Computed values

ScNi2 intermetallic in Fd-3m, -2% [001] uniaxial strain / r2SCAN meta-GGA / computed electronic band gap 0.0 eV
CO2 in Pnma, started as Pnma / r2SCAN0 / computed electronic band gap 9.5 eV
face-centered cubic platinum, -1.2% [001] uniaxial strain / LAK / computed electronic band gap 0.0 eV [measured: unstrained Pt (Fm-3m): band gap = 0 eV (a metal, no gap)]
Cs2BaCd2Se4 (cesium barium cadmium selenide) in C2/m / HSE06 hybrid DFT / computed electronic band gap 2.4 eV
CaMgPF in P4/nmm / DD-PBE0 / computed electronic band gap 2.5 eV
Ni2In3 intermetallic in P-3m1, +1.2% [0001] uniaxial strain / HSE06 hybrid DFT / computed electronic band gap 0.0 eV
C7H5BrTe2 in P21 / r2SCAN meta-GGA / computed electronic band gap 0.5 eV
Ca2RuCoSn4 in Amm2 / HSE06 hybrid DFT / computed electronic band gap 0.0 eV
Mo3Se5Te in Cm / HSE06+D3(BJ) / computed electronic band gap 1.3 eV
In6P4SbAs in C222 / GW (G0W0 from r2SCAN) / computed electronic band gap 0.7 eV
Li2CdSiTe4 in I-42m / HSE12s / computed electronic band gap 2.1 eV
tin dioxide in Pbca / DD-r2SCANH / computed electronic band gap 4.0 eV [measured: SnO2 (P42/mnm): band gap = 3.5 eV (approximate)]